Computed values

Task: estimate the revPBE+D3(BJ) result for the neutral silver vacancy in AgCu3O2 in R-3m, rhombohedral (24-atom cell, chemical potentials of the pure elements) (remark: doubtful: it includes the strain energy of another functional's geometry).
Answer: formation energy 0.71 eV

Q: What does PBE+D3(BJ) give for the neutral sulfur vacancy in SnPtSSe3 in P3m1, trigonal (24-atom cell, chemical potentials of the pure elements)?
A: The formation energy is 1.73 eV.

Task: estimate the LAK result for the neutral indium vacancy in LiInSnO4 in Pmc21, orthorhombic (28-atom cell, chemical potentials of the pure elements) (remark: doubtful: it includes the strain energy of another functional's geometry).
Answer: formation energy 9.78 eV

Q: What does GGA-PBEsol give for a neutral Hf vacancy in TiHf2Si6 in C222 (36-atom cell, from the pure elements)?
A: The formation energy is 4.25 eV.

Task: estimate the DFT-LDA result for a neutral Ga vacancy in InGaAsSb in R3m (28-atom cell, from the pure elements) (remark: doubtful: it includes the strain energy of another functional's geometry).
Answer: formation energy 2.41 eV

Q: What does GGA-PBEsol give for the neutral oxygen vacancy (site 5 of 5) in TaNbO5 in Pm, monoclinic (28-atom cell, chemical potentials of the pure elements)?
A: The formation energy is 5.98 eV.

Q: What does SevenNet-l3i5 (machine-learned potential) give for a neutral N vacancy (site 2 of 4) in GeSi2N4 in Cc (28-atom cell, from the pure elements)?
A: The formation energy is 3.59 eV.

Task: estimate the GGA-PBEsol result for neutral hydrogen in an interstitial position in WZ aluminium arsenide (supercell size: 36 atoms, chemical potential limit: Al-rich) (remark: doubtful: it includes the strain energy of another functional's geometry).
Answer: formation energy 1.65 eV

Task: estimate the r²SCAN result for the neutral silicon vacancy (6-fold site) in TiReSi in P-62m, hexagonal (27-atom cell, chemical potentials of the pure elements).
Answer: formation energy 4.67 eV

Task: estimate the optB88-vdW result for a neutral Se vacancy (next to 3 Ge and 3 Sb) in GeSb2Se2Te2 in R3m (28-atom cell, from the pure elements) (remark: doubtful: it includes the strain energy of another functional's geometry).
Answer: formation energy 1.64 eV

Task: estimate the r²SCAN result for the neutral aluminum vacancy in cobalt monoaluminide in C2/m, monoclinic (supercell size: 36 atoms, chemical potential limit: Al-rich) (remark: doubtful: it includes the strain energy of another functional's geometry).
Answer: formation energy 2.69 eV

Task: estimate the r2SCAN+rVV10 result for a neutral sulfur-on-tungsten antisite in NbW2MoS8 in P-6m2, hexagonal (36-atom cell, chemical potentials of the pure elements).
Answer: formation energy 6.41 eV

Task: estimate the DFT-LDA result for a neutral native indium interstitial in In2GeSiO7 in Cm, monoclinic (33-atom cell, chemical potentials of the pure elements) (remark: doubtful: it includes the strain energy of another functional's geometry).
Answer: formation energy 2.94 eV

Q: What does PBE+D3(BJ) give for a neutral Se vacancy (next to 2 Mo and 1 Ta) in TaWMo2Se8 in Pmm2 (24-atom cell, from the pure elements)?
A: The formation energy is 2.91 eV.

Task: estimate the GGA-PBEsol result for the neutral vanadium vacancy (site 2 of 2) in YInV2O8 in I-4, tetragonal (24-atom cell, chemical potentials of the pure elements).
Answer: formation energy 15.67 eV

Task: estimate the SevenNet-0 (machine-learned potential) result for a neutral platinum vacancy in face-centered cubic platinum (27-atom cell, chemical potentials of the pure elements).
Answer: formation energy 0.80 eV
In the lab, Pt (Fm-3m) shows a vacancy formation energy of 1.35 eV (by positron annihilation).

Q: What does DFT-LDA give for a neutral yttrium-on-scandium antisite (site 1 of 2) in YSc2InN4 in R3m, rhombohedral (32-atom cell, chemical potentials of the pure elements) (remark: doubtful: it includes the strain energy of another functional's geometry)?
A: The formation energy is 0.36 eV.

Task: estimate the vdW-DF-cx result for a neutral sulfur-on-selenium antisite in HfSSe in P3m1, trigonal (27-atom supercell at +1% equibiaxial strain parallel to (0001), pure elements as reservoirs) (remark: doubtful: it includes the strain energy of another functional's geometry).
Answer: formation energy -0.55 eV

Task: estimate the MACE-MPA-0+D3(BJ) (machine-learned potential) result for the neutral magnesium vacancy (site 3 of 3) in Mg5ZnO6 in Cmmm, orthorhombic (24-atom cell, chemical potentials of the pure elements).
Answer: formation energy 7.50 eV

Q: What does DFT-LDA give for neutral oxygen in an interstitial position in SnGe9 in Cm, monoclinic (supercell size: 30 atoms, chemical potential limit: Sn-rich) (remark: doubtful: it includes the strain energy of another functional's geometry)?
A: The formation energy is -1.98 eV.

Task: estimate the DFT-LDA result for the neutral carbon vacancy in Ge3Si2C in P3m1, trigonal (24-atom cell, chemical potentials of the pure elements).
Answer: formation energy -1.90 eV

Q: What does PET-OMAD-S+D3(BJ) (machine-learned potential) give for a neutral Pt vacancy in HfPtSi in F-43m (24-atom cell, from the pure elements)?
A: The formation energy is 2.89 eV.

Task: estimate the DFT-LDA result for a neutral phosphorus-on-gallium antisite (site 2 of 6) in Ga6Al2P7As in P3m1, trigonal (48-atom cell, chemical potentials of the pure elements) (remark: doubtful: it includes the strain energy of another functional's geometry).
Answer: formation energy 2.49 eV

Q: What does PET-OMat-S (machine-learned potential) give for a neutral carbon-on-germanium antisite in germanium carbide in P-6m2, hexagonal (supercell size: 36 atoms, chemical potential limit: Ge-rich)?
A: The formation energy is 1.27 eV.